Computed values

When WCl3 (R-3, no. 148) is calculated with optB88-vdW//rev-vdW-DF2 (remark: has imaginary modes; open d shells are described poorly without a U; only collinear orders in a small cell were searched), the net magnetic moment per f.u. is 0.00 Bohr magnetons and the maximum local magnetic moment is 0.36 Bohr magnetons.
We ran RPBE//rev-vdW-DF2 on VCl3 (R-3, no. 148) (remark: has imaginary modes; open d shells are described poorly without a U; only collinear orders in a small cell were searched) and found that its net magnetic moment per f.u. is 2 Bohr magnetons and its maximum local magnetic moment is 1.87 Bohr magnetons.
We ran RPBE//rev-vdW-DF2 on MoBr3 (P63/mcm) (remark: has imaginary modes; open d shells are described poorly without a U; only collinear orders in a small cell were searched) and found that its net magnetic moment per f.u. is 0.00 Bohr magnetons and its maximum local magnetic moment is 2.02 Bohr magnetons.
When CuF2 (P21/c) is measured, the ordered moment is 0.75 μB (for Cu, at 1.9 K, by neutron diffraction, on a powder). When monoclinic CuF2 (P21/c, no. 14) is calculated with RPBE//rev-vdW-DF2 (remark: open d shells are described poorly without a U; only collinear orders in a small cell were searched), the net magnetic moment per f.u. is 0.00 Bohr magnetons and the maximum local magnetic moment is 0.63 Bohr magnetons.
When V4Zn5 (I4/mmm, no. 139) is calculated with r2SCAN+rVV10//rev-vdW-DF2 (remark: only collinear orders in a small cell were searched), the net magnetic moment per f.u. is 0.00 Bohr magnetons and the maximum local magnetic moment is 0.70 Bohr magnetons.